Simulation summary

formula, space group, method, volume [Å³/atom], experiment
AuCu, I4_1/amd, PET-OMAD-S (machine-learned potential), 14.3, AuCu (P4/mmm): volume 14.39 Å³/atom (diffraction)
Ag2VPO6, C2/m, PET-MAD-S 1.6 (machine-learned potential), 12.3, volume 12.33 Å³/atom (diffraction)
Al2Mo5, R-3m, GGA-PBEsol, 15.2, -
ordered PbMg0.5Cd0.5SnSe3, C2, r²SCAN, 26.4, -
ScZr3S, Pm-3m, MACE-MPA-0 (machine-learned potential), 23.5, -
Ru2O5, C2/m, r²SCAN+SOC, 12.6, -
Au4Sn3Sb, Pmm2, MS0, 21.4, -
SrBiO2Cl, P2_1/m, MACE-MPA-0 (machine-learned potential), 22.5, -
SnGeTe2, Pmc21, rVV10, 32.0, -
YHg3, P6_3/mmc, GGA-PBEsol, 22.5, volume 22.56 Å³/atom (diffraction)
Sr2MgIn2, P4/mbm, PET-OMat-S (machine-learned potential), 33.9, -
LaY4Ag, P4/mmm, r²SCAN+SOC, 31.0, -
BaAsP2, P-1, HSE, 25.8, -
LuAlO3, Pm-3m, MACE-MPA-0 (machine-learned potential), 9.8, -
Hf2TiSi2, C2/m, r²SCAN, 17.4, -
Zr4Pt4Si3Ge, Pm, r²SCAN, 16.6, -